* rutile IrO₂: vdW-DF2 volume 12 Å³/atom [experiment: volume 10.68 Å³/atom (diffraction)]
* Li₂TaNbO₆ (space group C2), [010] axis strained uniaxially by +0.5%: MACE-MPA-0 (machine-learned potential) volume 13 Å³/atom
* Sr₂Pd₅Cd₅ (space group P6̄m2): PBE volume 22 Å³/atom
* MgS (space group P63mc): r2SCAN volume 23 Å³/atom [experiment: MgS (Fm-3m): volume 17.61 Å³/atom (diffraction)]
* KAuS (space group Cmcm), [001] axis strained uniaxially by -0.8%: SevenNet-0 (machine-learned potential) (remark: doubtful: it relaxed to a cell whose proportions differ from the given one's by over 8%) volume 30 Å³/atom [experiment: unstrained KAuS (Cmcm): volume 26.89 Å³/atom (diffraction)]
* Si₂VMo₂N₅ (space group R3m): PBEsol volume 9 Å³/atom
* Ag5Ge2 (space group R-3m), +1% biaxial strain in the (10-10) plane: PBEsol volume 18 Å³/atom
* WMoSe2Te2 (space group P-6m2), +1.5% uniaxial strain along [1-100]: rVV10 volume 24 Å³/atom
* Ba2HfPbO6 (space group P4/mmm), +2.4% uniaxial strain along [001]: r2SCAN+SOC volume 15 Å³/atom
* CoIn₃ (space group P4₂/mnm): PBEsol volume 20 Å³/atom [experiment: volume 20.70 Å³/atom (diffraction)]
* Al₃GaP₄ (space group P4̄3m): GFN1-xTB (tight binding) volume 22 Å³/atom
* Cd2SnZnO4 (space group P4mm): MACE-MPA-0 (machine-learned potential) (remark: doubtful: it relaxed to a cell whose proportions differ from the given one's by over 8%) volume 14 Å³/atom